{"compound": "Mg₂GeZnO₄", "space_group": "Pmm2", "system": "fixed Mg₂SnZnO₄ cell", "method": "SCAN0", "theoretical Eg^dir [eV]": 4.247}
{"compound": "Bi₂Sb₂SeTe₅", "space_group": "C2/m", "method": "HLE17", "average electron effective mass [m0]": 0.14}
{"compound": "Hf₂Ru intermetallic", "space_group": "P4/mmm", "system": "fixed Ta₂Ru cell", "method": "DFT-PBEsol", "remark": "without LO-TO splitting", "highest Γ-point phonon frequency [cm-1]": 238}
{"compound": "Rb₂ZnGeTe₄", "space_group": "I-42m", "method": "DFT (LDA)", "remark": "doubtful: the gap is so narrow that the bands may be inverted", "average electron effective mass [m0]": 0.28}
{"compound": "MgLaY intermetallic", "space_group": "I4mm", "method": "optB86b-vdW", "density of electronic states g(E) within roughly 0.4 eV on either side of the Fermi level [states/eV per atom]": 1.251}
{"compound": "In₄S₅Te", "space_group": "C2/m", "method": "rev-vdW-DF2", "average volume per atom [Å3/atom]": 25.1}
{"compound": "strontium silver antimonide SrAg₄Sb₂", "space_group": "R-3m", "system": "uniaxially strained by +1% along [11-20]", "method": "PET-OMat-S (machine-learned potential)", "average volume per atom [Å3/atom]": 24.0, "expt.": "unstrained SrAg4Sb2 (R-3m): volume = 23.19 Å³/atom (295 K, diffraction)"}
{"compound": "TiTaPd2Si2", "space_group": "Amm2", "method": "r2SCAN+rVV10", "density of electronic states g(E) within roughly 0.2 eV on either side of the Fermi level [states/eV per atom]": 0.688}
{"compound": "palladium telluride Pd₈Te", "space_group": "I4/mmm", "system": "uniaxially strained by -1% along [001]", "method": "DFT-HSE06", "density of electronic states g(E) within roughly 0.2 eV on either side of the Fermi level [states/eV per atom]": 0.617, "energy relative to the unstrained structure [meV per atom]": 0.390, "uniaxial stress (tension positive) [GPa]": -0.690}
{"compound": "Cu₂CdSnS₂Se₂", "space_group": "Fmm2", "system": "fixed Cu₂CdGeS₂Se₂ cell", "method": "DFT-HSE06", "theoretical electronic band gap [eV]": 0.99}
{"compound": "titanium nickel phosphide TiNi₂P₂", "space_group": "P-3m1", "method": "DFT-r2SCAN", "intraband plasma frequency ωp (isotropic average) [eV]": 5.360, "in-plane Drude plasma frequency [eV]": 5.138, "Drude plasma energy ħω_p along the c axis [eV]": 5.779, "(ρλ)_avg over directions [10⁻¹⁶ Ω m²]": 7.491, "ρλ figure of merit for basal-plane transport [10⁻¹⁶ Ω m²]": 7.979, "ρλ along the c-axis [10⁻¹⁶ Ω m²]": 6.674}
{"compound": "BaSrAuAg intermetallic", "space_group": "F-43m", "method": "PET-OMat-S (machine-learned potential)", "average volume per atom [Å3/atom]": 31.9}